Simulation summary

compound  symmetry  system  lab value  theory  remark  result
CaV2O6  C2/m  P = 3 GPa  CaV2O6 (C2/m) at ambient pressure: highest zone-centre phonon = 958 cm⁻¹ (powder, Raman spectroscopy)  GGA-PBE  without LO-TO splitting  highest Γ-point phonon frequency 964 1/cm
δ′-Ti2N  I41/amd  biaxial ε∥ = +3%, (001) plane  unstrained Ti2N (I41/amd): volume = 12.58 Å³/atom (diffraction)  GFN1-xTB (tight binding)  -  average volume per atom 12.4 Å3/atom
BaSrFeBiO6  F-43m  -  -  r²SCAN  doubtful  DOS near EF (about ±0.2 eV) 0.092 states/eV per atom; spin polarisation near the Fermi level 42.83 %
1T-SnSSe  -  -  -  PBE+D3(BJ)  -  lowest optical phonon frequency at Γ (imaginary shown as negative) 142.5 1/cm
InGaSe2  P-3m1  -  -  PBE+D3(BJ)  -  lattice constant a 3.893 Å; cell length c 16.41 Å; mass density 5.279 g/cm3; mean nearest-neighbour (NN) spacing 2.572 Å; shortest Ga–X distance (X in the first shell) 2.517 Å; longest Ga bond length in the first coordination shell 2.623 Å
GaAl2Sb3  P3m1  -  -  SevenNet-0 (machine-learned potential)  -  bulk modulus B0 47 GPa
NaBH8O7  P-1  biaxial ε∥ = -1%, (001) plane  unstrained NaBH8O7 (P-1): volume = 8.69 Å³/atom (diffraction)  MACE-MPA-0+D3(BJ) (machine-learned potential)  -  average volume per atom 8.6 Å3/atom
EuSe  Fm-3m  -  -  GGA-PBE  doubtful  DOS near EF (about ±0.2 eV) 0.084 states/eV per atom; spin polarisation near the Fermi level 95.86 %
Ru2NiCo  R-3m  -  -  GGA-PBEsol  -  magnetic moment 0.23 μB/atom
Ta2Te3S  -  2D form  -  GGA-PBEsol  -  mean nearest-neighbour (NN) spacing 2.601 Å; separation of the outermost nuclei along the surface normal 3.818 Å; lattice constant a 3.533 Å; b-axis lattice constant 6.164 Å; average distance from the Ta site to its 6 nearest neighbors 2.706 Å
TiReS2Se2  -  2D form  -  WC  doubtful  workfunction 5.59 eV
SiGe3  P3m1  biaxial ε∥ = -0.75%, (0001) plane  -  GGA-PBE  -  average volume per atom 22.6 Å3/atom
SnSi5Ge6  Cm  under uniaxial strain of -2.4% in the [100] direction  -  GGA-PBE  doubtful: the gap is so narrow that the bands may be inverted  electron band mass 0.15 m₀
Cs3RbFeO3  P-1  -  -  PBE+U  -  average volume per atom 27.1 Å3/atom
Ag2Au2TeSe  Amm2  -  -  PET-OMAD-S (machine-learned potential)  doubtful: it relaxed to a cell whose proportions differ from the given one's by over 8%  average volume per atom 22.8 Å3/atom
In2Ga2As3Sb  R3m  under uniaxial strain of +0.75% in the [0001] direction  -  GGA-PBEsol  -  E(ε) − E(0) 0.374 meV/atom; uniaxial stress (tension positive) 0.764 GPa
RbLaHf2O6  P4/mmm  -  -  MACE-MPA-0 (machine-learned potential)  -  average volume per atom 14.2 Å3/atom
Pb2Si4C3Ge3  P3m1  -  -  LAK  -  DOS near EF (about ±0.4 eV) 0.174 states/eV per atom
GaAlP2  R3m  -  -  GGA-PBEsol  -  electron band mass 0.32 m₀
CoCu3  R-3m  -  -  EAM (force field)  -  lowest optical phonon frequency at Γ (imaginary shown as negative) 77.94 1/cm
Ca2CuFeO4  P4/mmm  -  -  RPBE  -  DOS near EF (about ±0.2 eV) 0.334 states/eV per atom; spin polarisation near the Fermi level -55.43 %; largest on-site spin moment 2.964 μ_B
GeTe  -  2D form  -  GLLB-SC  -  theoretical lowest direct bandgap 1.427 eV
NaTiNBr  R3m  (0001) biaxial strain, ε∥ = +3%, ε⊥ = 0  -  SCAN  doubtful  DOS near EF (about ±0.2 eV) 0.207 states/eV per atom; spin polarisation near the Fermi level 99.76 %
GeSi3O8  C2/m  -  -  r²SCAN  -  theoretical lowest direct bandgap 4.823 eV